Computed values

DFT (r2SCAN) predicts that an Ag2SiTe3(010) slab (space group Cc) (13.3 Å thin film) has a mean distance to the nearest neighbour of 2.577 Å, a distance between the film's outermost nuclei of 11.80 Å and a shortest distance between two atoms of 2.461 Å.
MACE-MPA-0 (machine-learned potential) predicts that PdCuAsO (space group P4/nmm) has a lowest optical phonon at the zone centre (negative if imaginary) of 29.35 cm⁻¹.
MACE-MPA-0 (machine-learned potential) predicts that HfZr3O (space group Pm-3m) has a shear modulus (Hill average) of 52.64 GPa, a Young's modulus (Hill average) of 138.4 GPa, an elastic constant C11 of 164.7 GPa, an elastic constant C12 of 104.8 GPa, an elastic constant C44 of 76.80 GPa and a Poisson's ratio (Hill average) of 0.315.
DFT (PBEsol) gives a MgZnO2(100) slab (space group Pna21) (8.5 Å thin film) an electron affinity of 3.64 eV.
DFT (PBEsol) gives silver copper sulfide (space group Pnma) a formation energy of -0.12 eV/atom.
DFT (r2SCAN) gives TiRu3Al2 (space group P-3m1) a formation energy of -0.82 eV/atom.
DFT (PBEsol) gives the point defect V_{N} (q = 0) (site 3 of 3) in Ta3W2N5 (space group P-6m2) (40-atom simulation cell) a density of states within about 0.4 eV of the Fermi level of 0.381 states/eV per atom.
rVV10 gives the point defect V_{Ga} (q = 0) in Mg3Pt2PdGa3 (space group P31m) (27 atoms per supercell, pure elements as reference) (remark: doubtful: it includes the strain energy of another functional's geometry) a formation energy of 1.03 eV.
DFT (PBEsol) gives the point defect Co_{Zn} in wurtzite-derived zinc silicon nitride (on 1 of 8 sublattice sites) a substitution energy of 1.86 eV.
DFT (LDA) gives a Zr2RuZn(110) slab (space group P4/mmm) (11.5 Å thin film) a work function of 4.25 eV.
HSE12s+SOC gives LuPtP (space group P-6m2) a density of states within about 0.2 eV of the Fermi level of 0.293 states/eV per atom and a mean Fermi velocity of 6.929 10⁵ m/s.
hybrid DFT (HSE06) gives Fe2Rh8Zn2SnPb3 (space group I4/mmm) a density of states within about 0.4 eV of the Fermi level of 0.308 states/eV per atom, a spin polarisation near the Fermi level of -33.43 % and a largest spin moment on one atom of 3.649 μB.
DFT (PBEsol) predicts that YSc4In2N7 (space group C2/m) has a bulk modulus of 191 GPa.
DFT (r2SCAN) gives the point defect V_{O} (q = 0) (4-fold site) in Sr3Sc2Cu2O5Se2 (space group I4/mmm) (28-atom simulation cell) a calculated widest gap near the Fermi level of 0.712 eV and a calculated gap between filled and empty levels of 0.712 eV. Experimentally, undoped Sr3Sc2Cu2O5Se2 (I4/mmm) has a band gap of 2.9 eV.
hybrid DFT (HSE06) predicts that RuCo2Ni3Al6 (space group Pmm2) (remark: doubtful) has a largest spin moment on one atom of 1.286 μB.
DFT (r2SCAN) predicts that Mo2Mn3Co (space group R-3m) has a lattice constant a of 4.605 Å, a lattice constant c of 11.77 Å, a density of 9.576 g/cm³, a mean distance to the nearest neighbour of 2.448 Å and a mean distance from Mn to its 6 nearest neighbours of 2.325 Å.
hybrid DFT (HSE06) predicts that the point defect V_{Se} (q = 0) (3-fold site) in Ga2SSe2 (space group Cm) (30-atom simulation cell) has a calculated widest gap near the Fermi level of 0.865 eV and a calculated gap between filled and empty levels of 0.865 eV.
DFT (r2SCAN) predicts that LaNi2Ga (space group R-3m) has a formation energy of -0.51 eV/atom.
AM05 gives the point defect Bi_{Ca} (next to 5 Br and 1 Cl) in Ca2Br3Cl (space group Pm) (on 1 of 8 sublattice sites) (remark: doubtful: it includes the strain energy of another functional's geometry) a substitution energy of 5.57 eV.
DFT (PBEsol) gives a Pb3SnS2Se2(110) slab (space group P4/mmm) (6.0 Å thin film) a surface energy of 0.17 J/m2.
DFT (r2SCAN) gives a HfTaGe(001) slab (space group P4/nmm) (14.8 Å thin film) a work function of 2.90 eV.
hybrid DFT (HSE06) gives BaHfAsPO8 (space group Cm) a density of 4.905 g/cm³, a mean distance to the nearest neighbour of 1.733 Å, a lattice constant a of 8.651 Å, a lattice constant b of 5.430 Å, a lattice constant c of 7.932 Å and a β of the conventional cell of 92.62 °.
hybrid DFT (HSE06) gives Cs2CeI3Br3 (space group P1) a calculated band gap of 2.00 eV.
DFT (PBEsol) gives the point defect V_{Rb} (q = 0) (7-fold site) in Rb2AgPS4 (space group P-1) (32 atoms per supercell, pure elements as reference) a formation energy of 3.22 eV.